CsRbSnCl₆ (F4̄3m); MS2 (remark: doubtful: it includes the strain energy of another functional's geometry); energy of mixing from Rb2SnCl6 and Cs2SnCl6 in the Fm-3m structure: 2.180 meV/atom
ReNCl₄ (rhenium nitride tetrachloride) (I4), neutral vacancy on the N sublattice, supercell size: 24 atoms; rev-vdW-DF2; largest spin moment on one atom: 0.958 μB
Hf₃Zr₃N₄O₆ (Cm); HSE06@PBE; calculated widest gap near the Fermi level: 4.316 eV; calculated gap between filled and empty levels: 4.316 eV
K₃SbSe₄ (potassium tetraselenoantimonate) (R3c); DFT-PBEsol; lattice constant a: 11.45 Å; lattice constant c: 13.32 Å; vs observed: a = 11.375, c = 13.596 Å (diffraction)
In₂Sb₂Se₃Te₃ (Cm), atomically thin sheet, 2 ML; PBE+D3(BJ) (remark: doubtful); ionization energy: 5.4 eV
Ta₃WN₄ (P6̄m2), Mo replacing Ta (site 2 of 2), 1 of 12 replaced; LAK; density of states within about 0.4 eV of the Fermi level: 0.303 states/eV per atom
SnPbSSe, atomically thin sheet; DFT-PBEsol; energy of mixing from Sn2SSe and Pb2SSe as such sheets: -0.503 meV/atom
Co₂NiSi₆ (I4/mmm); DFT (LDA); density of states within about 0.2 eV of the Fermi level: 0.249 states/eV per atom